First-principles data

Formula & Symmetry & System & experiment & Functional & Result \\
\hline
CuSbBiS & No. 129 & pressurized to 3 GPa & - & DFT (LDA) & atomic volume 20.9 Å³ per atom \\
In2TeSe & R3m & -3% biaxial strain in the (0001) plane & - & PBE+D3(BJ) & strain component in the direction normal to (0001) 2.229 % \\
ordered GaP0.25As0.75 & No. 38 & -1.5% (001) biaxial strain & GaP0.25As0.75 (alloy, F-43m): electron mass = 0.15 m_e (5.7e+18 carriers per cm³, 300 K, n-type, reflectivity and Faraday rotation) & PBEsol+SOC & conduction-band effective mass 0.06 m₀ \\
TiTe2 & No. 205 & - & - & DFT-PBEsol & magnetic moment per atom 0.07 μ_B/atom \\
AuCuSnSb & P3m1 & - & - & DFT-PBE & atomic volume 21.8 Å³ per atom \\
α-Ti & - & - & volume = 17.64 Å³/atom (diffraction) & DFT-PBE & atomic volume 17.4 Å³ per atom \\
FeNiB & No. 46 & uniaxial strain ∥ [010]: -1.2% & - & PET-OMat-S (machine-learned potential) & strain energy E_s 1.105 meV atom⁻¹; uniaxial stress (tension positive) -3.387 GPa \\
Ag3SBr & No. 146 & lattice fixed to that of Ag3SI & - & rSCAN & conduction-band effective mass 0.20 m₀ \\
Li2AuAs & No. 225 & - & - & SevenNet-0 (machine-learned potential) & lowest zone-center optical phonon frequency (negative if imaginary) -61.82 cm-1 \\
ordered ScAl0.5Ga0.5O3 & No. 146 & - & - & DFT-HSE06 & calculated smallest valence-to-conduction band gap at the same k-point 6.224 eV \\
ordered Sn0.25Si0.75C & No. 156 & +1.5% (0001) biaxial strain & - & DFT-PBE & calculated smallest valence-to-conduction band gap at the same k-point 2.654 eV \\
TaNbS5 & No. 10 & - & - & MACE-MPA-0 (machine-learned potential) & formation energy -0.61 eV/atom \\